Simulation summary

rVV10 run on SbBN2 [C2/m] (remark: doubtful: the gap is so narrow that the bands may be crossed or inverted) finished: calculated Eg (direct) = 0.777 eV
r2SCAN meta-GGA run on trigonal Se finished: average volume per atom = 29.0 Å³/atom [observed: volume = 27.26 Å³/atom (diffraction)]
DFT-LDA run on Ga4Br7 [R-3m, rhombohedral] finished: average volume per atom = 28.6 Å³/atom
DFT (PBE) run on CrCTe [Pmn2_1, orthorhombic], +1% biaxial strain in the (010) plane finished: DOS within ~0.2 eV of EF = 0.326 states/eV per atom, DOS spin polarization near EF = 69.73 %, maximum site-projected spin moment = 2.342 μ_B, elastic strain energy = 2.209 meV/atom, average in-plane stress (tensile positive) = 2.409 GPa